First-principles data

r2SCAN gives Ba4NiBiO8 in Cmmm (+4.5% uniaxial strain along [001]) a longest distance from O to its first shell of neighbours of 2.167 Å and a mean transverse strain of -1.010 %. r2SCAN gives MgHf3Pt2 in P4/mmm an energy of formation of -0.65 eV/atom. SevenNet-l3i5+D3(BJ) (machine-learned potential) predicts that Cs2KSnOF5 in I4mm has a shear modulus (Hill average) of 15.56 GPa, a Young's modulus (Hill average) of 39.74 GPa, an elastic constant C11 of 50.09 GPa, an elastic constant C12 of 27.95 GPa, an elastic constant C13 of 14.99 GPa and an elastic constant C33 of 52.25 GPa. r2SCAN+SOC gives Sr2Mg2SiGe in Ima2 (remark: doubtful: it includes the strain energy of another functional's geometry) an energy of formation of -0.56 eV/atom. PET-MAD-S 1.6 (machine-learned potential) predicts that TaW7 in P4/mmm has an elastic constant C44 of 119.3 GPa, a Poisson's ratio (Hill average) of 0.272, a longitudinal speed of sound in a polycrystal of 4.485 km/s, a transverse speed of sound in a polycrystal of 2.509 km/s and an elastic Debye temperature of 328.9 K. OFR2 gives cubic SnTe (-2.4% uniaxial strain along [001]) a volume of 30.5 Å³/atom. As measured, unstrained SnTe (Fm-3m) has a volume of 31.11 Å³/atom (diffraction). vdW-DF-C09 predicts that Sr2GeO4 in I4/mmm has a volume of 13.1 Å³/atom. PBEsol predicts that YRh2InGe in P4/nmm has an energy of formation of -0.77 eV/atom. MS1 predicts that K2Te5 in C2/m (remark: doubtful: the gap is so narrow that the bands may be inverted) has a hole mass (harmonic mean over directions) of 0.362 m_e. rVV10 gives C8H10P2 in P21/c (at 2 GPa) a volume of 9.4 Å³/atom. r2SCAN predicts that Co4PtRh3 in R3m (at 2.5 GPa) has a volume of 12.6 Å³/atom. r2SCAN predicts that Ta4Rh in I4/m (+3% biaxial strain in the (001) plane) has a volume of 17.5 Å³/atom.